First-principles data

According to PBEsol, K4InBrCl4 in Cm, No. 8 (-1.2% biaxial strain in the (001) plane) has an average volume per atom of 30.8 Å³/atom.
At the PET-OMAD-S (machine-learned potential) level, GaBN2 in R3m, No. 160 shows an average volume per atom of 8.6 Å³/atom.
According to HSE06+D3, SiH4 in C2/c has a mean nearest-neighbour (NN) spacing of 1.482 angstrom, a β (conventional cell) of 118.6 deg, a shortest bond length from H to its first coordination sphere of 1.481 angstrom and a longest H bond length in the first coordination shell of 1.482 angstrom.
At the LDA level, LiVSe2 in R3m, No. 160 shows a formation energy of -1.00 eV per atom.
At the r²SCAN+SOC level, NbVBr6 in P-31m (on the lattice of NbVI6) shows a highest spin moment of any atom of 2.528 μB and a maximum absolute site-resolved orbital moment m_orb of 0.014 μB.
According to SevenNet-0 (machine-learned potential), ZrPt2S4Se2 in P3m1, No. 156 (remark: doubtful: it includes the strain energy of another functional's geometry) has a formation energy of -0.69 eV per atom.
According to PBEsol, BaLa5Se8 in I-4, No. 82 has a density of electronic states g(E) within roughly 0.4 eV on either side of the Fermi level of 0.613 states/eV per atom, a Voigt–Reuss–Hill shear modulus of 34.37 GPa, a Young's modulus (Voigt–Reuss–Hill average) of 88.03 GPa, a C11 of 120.9 GPa, a C12 of 40.58 GPa and a C13 of 38.01 GPa.
At the r2SCAN level, K2HgSiTe4 in I-42m, No. 121 (-0.75% uniaxial strain along [001]) shows an average volume per atom of 33.7 Å³/atom.
At the N12 level, AgCu7 in Fm-3m, No. 225 shows an average volume per atom of 12.4 Å³/atom.
At the r2SCAN level, In2Al2NAs3 in Amm2, No. 38 (+2.25% shear strain between [100] and [001]) shows a mean nearest-neighbour (NN) spacing of 2.260 angstrom, a shortest bond length from As to its first coordination sphere of 2.443 angstrom and a longest As bond length in the first coordination shell of 2.669 angstrom.
According to r²SCAN+rVV10, C4H8N10O8 in P-1 (-0.8% biaxial strain in the (010) plane) has an average volume per atom of 9.2 Å³/atom. Measurements on unstrained C4H8N10O8 (P-1) find a volume of 9.79 Å³/atom (296 K, diffraction).
According to PBE0, GeSn4S7Se3 in P3m1, No. 156 has a calculated E_g of 1.37 eV.
At the PET-OMAD-S (machine-learned potential) level, Na2AgBiS4 in P-42c, No. 112 (P-4 order with 67% unlike pairs) shows a formation energy of -0.40 eV per atom.
At the HSE06+D3 level, Ga7AlTeSe7 in P3m1, No. 156 shows an average volume per atom of 25.9 Å³/atom.
According to HSE06, K2NiPbO4 in P2/m, No. 10 (spins ferromagnetic) has a highest spin moment of any atom of 1.750 μB.
According to r2SCAN, Li2MnSiSe4 in I-42m (+0.75% biaxial strain in the (001) plane) has an average volume per atom of 23.2 Å³/atom.
According to PBEsol, SnPb2TeO4Br2 in Amm2, No. 38 (+2.4% biaxial strain in the (100) plane) has an average volume per atom of 20.3 Å³/atom.
At the TM level, RhMn in Pm-3m, No. 221 shows an average volume per atom of 13.5 Å³/atom. Experiment gives it a volume of 14.10 Å³/atom (diffraction).
According to PBEsol+DMFT, A15 V3Sn in Pm-3n, No. 223 has a long-time d-shell moment in the paramagnet (maximum over sites) of 0.417 μB, a maximum equal-time d-shell moment of 1.960 μB and a quasiparticle mass renormalisation of 1.431.
According to PBEsol, CdCoF5 in Immm (spins alternating (110) planes) has a highest spin moment of any atom of 3.028 μB and an energy relative to the ferromagnetically initialized state of -91.65 meV per Co atom.
According to MACE-MPA-0+D3(BJ) (machine-learned potential), Ga2STe2 in C2/m, No. 12 has an average volume per atom of 29.7 Å³/atom.
According to r²SCAN+rVV10, PtPdCdIn in Pmmm has a density of electronic states g(E) within roughly 0.2 eV on either side of the Fermi level of 0.372 states/eV per atom.
At the PBEsol level, In5SiS4 in I4/m (remark: without LO-TO splitting) shows a highest optical phonon frequency at Γ of 281 cm-1.
According to revTPSS, SiC in P3m1, No. 156 (+2% biaxial strain in the (11-20) plane, other dimensions held) has a calculated minimum direct band gap of 2.609 eV. Experimentally, unstrained SiC (cubic, F-43m) has a smallest direct gap of 6.0 eV (300 K).
According to HSE06, NiAg2Mn2O6 in R-3 (remark: not the ground state) has a magnetic moment per atom of 0.73 μ_B/atom.
According to GFN1-xTB (tight binding), SiGeC2 in P3m1, No. 156 (at 4 GPa) has a direction-averaged hole mass m_h (harmonic mean) of 0.801 mₑ.
According to BEEF-vdW, Pb2Zn3Te5 in R3m (at 3 GPa) has a direction-averaged hole mass m_h (harmonic mean) of 0.397 mₑ.
At the PBEsol level, Mg4La4N4SO3 in Cm, No. 8 (+1.5% biaxial strain in the (001) plane) shows a calculated E_g of 0.79 eV.
According to GW (G₀W₀@HSE06), Y3AlTe6 in R-3, No. 148 (at 2 GPa) has a calculated E_g of 1.11 eV.
According to r2SCAN, VMn2Ge in P4/mmm, No. 123 (on the lattice of VMn2Si) (remark: doubtful) has a magnetic moment per atom of 0.25 μ_B/atom.
According to PBEsol, HfIrCu in Cmcm, No. 63 has a bulk modulus K of 201 GPa.
According to r²SCAN+D3(BJ), C29H23OP in Cc, No. 9 (at 0.5 GPa) has an average volume per atom of 9.6 Å³/atom. Measurements on C29H23OP (Cc) at ambient pressure find a volume of 10.57 Å³/atom (273 K, diffraction).